Calculated properties

Crystal & Symmetry & Case & Theory & Remark & Result & experiment \\
\hline
MoGa$_2$B$_2$ & Imm2 & - & PBEsol & - & V/N 12.3 Å³ per atom & - \\
YCuTi2O6 & Pmn21 & - & SevenNet-0 (machine-learned potential) & - & lowest zone-center optical phonon frequency (negative if imaginary) 52.03 cm^-1 & - \\
TiSiO$_4$ & Cmmm & - & PET-OMat-S+D3(BJ) (machine-learned potential) & - & lowest zone-center optical phonon frequency (negative if imaginary) 112.3 cm^-1 & - \\
YIn2N3 & Immm & - & PBE & without LO-TO splitting & highest phonon wavenumber at q = 0 (without LO–TO splitting) 498 cm^-1 & - \\
HfTi$_2$O$_6$ & C222 & lattice parameters set to GeTi$_2$O$_6$ values & PBE0 & - & calculated smallest direct gap 6.637 eV & - \\
CoPt & Pm-3m & - & EAM (force field) & doubtful: the cell is unstable against strain in DFT & B$_0$ 233 GPa & - \\
PdCoNi$_2$ & F$\bar{4}$3m & - & AM05 & - & V/N 11.7 Å³ per atom & - \\
Al2NdBO6 & R32 & - & PBEsol & not the ground state & density 5.233 g cm⁻³; average distance from each atom to its closest neighbor 1.700 Å; unit-cell parameter a 4.923 Å; c lattice constant 13.84 Å; ⟨d$_{NN}$⟩ (Nd site, 3-fold coordination) 2.150 Å & - \\
Sr$_2$AgGaO$_4$ & P4/mmm & strained +4.5% in shear between [110] and [001] & PBE & - & average distance from each atom to its closest neighbor 2.145 Å; min. Ga–1NN distance 1.924 Å; d$_{max}$ from Ga to its first coordination shell 1.924 Å & - \\
ordered Sr$_{0.5}$Ba$_{0.5}$O & R$\bar{3}$m & at a pressure of 4 GPa & PBE & - & B$_0$ 93 GPa & - \\
HfZrSnGeO$_8$ & Pm & - & GLLB-SC & - & hole eff. mass (directional harmonic avg.) 2.428 m_e & - \\
CdBr$_2$ & - & 2D form & PBEsol & - & average distance from each atom to its closest neighbor 2.774 Å; thickness d from the bottommost to the topmost atom 3.119 Å; unit-cell parameter a 3.973 Å; ⟨d$_{NN}$⟩ (Br site, 3-fold coordination) 2.774 Å & - \\
Zn$_3$SSe$_2$ & Immm & - & r2SCAN & - & electronic density of states near the Fermi level (within about 0.2 eV) 0.173 states/eV per atom & - \\
GaBP$_2$ & R3m & - & PET-OMAD-S (machine-learned potential) & - & B$_0$ 108 GPa & - \\
Ga3Al2InN3P3 & P31m & +3% biaxial strain in the (11-20) plane, other dimensions held & PBE & - & average distance from each atom to its closest neighbor 2.124 Å; min. N–1NN distance 2.010 Å; d$_{max}$ from N to its first coordination shell 2.052 Å & - \\
Cs$_2$TaNbS$_6$ & Fm$\bar{3}$m & - & LDA & doubtful: it includes the strain energy of another functional's geometry & heat of formation -1.25 eV per atom & - \\
CdHgSSe & P3m1 & - & Stillinger-Weber (force field) & - & lowest zone-center optical phonon frequency (negative if imaginary) 67.85 cm^-1 & - \\
InGa2AlSb4 & Pmm2 & - & PBEsol & - & Voigt–Reuss–Hill shear modulus 27.18 GPa; E$_{Hill}$ 69.05 GPa; Voigt-Reuss-Hill Poisson ratio ν$_{VRH}$ 0.270; empirically predicted hardness H$_V$ 4.104 GPa; v$_L$ (polycrystal) 4.042 km/s & - \\
VSe & P6$_3$mc & - & PW91 & doubtful: it includes the strain energy of another functional's geometry & total energy with respect to the NaCl-type structure 54.87 meV per atom & - \\
Pd4GeTi & P-6m2 & - & PBEsol & - & calculated band-gap energy 0.00 eV & - \\
Mo$_2$SSe$_2$Te & Cm & - & PET-OMAD-S+D3(BJ) (machine-learned potential) & - & B$_0$ 73 GPa & - \\
RbPb2PBr2 & P-6m2 & +2% biaxial strain in the (0001) plane & PBEsol & doubtful: the gap is so narrow that the bands may be crossed or inverted & calculated band-gap energy 0.06 eV & - \\
LaMnSi$_2$ & Cmcm & +3.6% (100) biaxial strain & SevenNet-l3i5 (machine-learned potential) & - & V/N 19.3 Å³ per atom & unstrained LaMnSi2 (Cmcm): volume = 18.86 Å³/atom (293 K, diffraction) \\
PtMgPb & Imma & - & PBE & - & V/N 21.3 Å³ per atom & - \\
AgCuPdSn & Pm & - & SevenNet-0 (machine-learned potential) & - & V/N 16.7 Å³ per atom & - \\
GaAl5N6 & P-6m2 & - & r2SCAN & - & hole eff. mass (directional harmonic avg.) 0.532 m_e & - \\
La$_2$ScO$_2$ & I4/mmm & - & SevenNet-l3i5 (machine-learned potential) & - & Voigt–Reuss–Hill shear modulus 17.87 GPa; E$_{Hill}$ 45.63 GPa; stiffness matrix element C11 73.23 GPa; stiffness matrix element C12 34.53 GPa; stiffness matrix element C13 19.29 GPa; stiffness matrix element C33 38.14 GPa & - \\
Ge$_2$SiN$_4$ & P2$_1$/m & (001) plane strained biaxially by +2.4%, remaining dimensions unchanged & LDA & - & average distance from each atom to its closest neighbor 1.793 Å; min. Ge–1NN distance 1.842 Å; d$_{max}$ from Ge to its first coordination shell 1.871 Å & - \\
YScTa$_2$O$_8$ & P2 & +0.5% (001) biaxial strain & PBEsol & - & unit-cell parameter a 4.986 Å; lattice parameter b 5.679 Å; c lattice constant 5.158 Å; density 7.104 g cm⁻³; average distance from each atom to its closest neighbor 1.967 Å; min. Sc–1NN distance 2.104 Å & - \\
CaH$_2$O$_2$ & - & 2D form & HSE06@PBE & - & calculated band-gap energy 5.37 eV & - \\
simple cubic Sb & - & - & PBEsol & - & V/N 28.9 Å³ per atom & volume = 31.55 Å³/atom (diffraction) \\
Ru4WNbTa2 & P4mm & - & PBEsol & - & V/N 15.3 Å³ per atom & - \\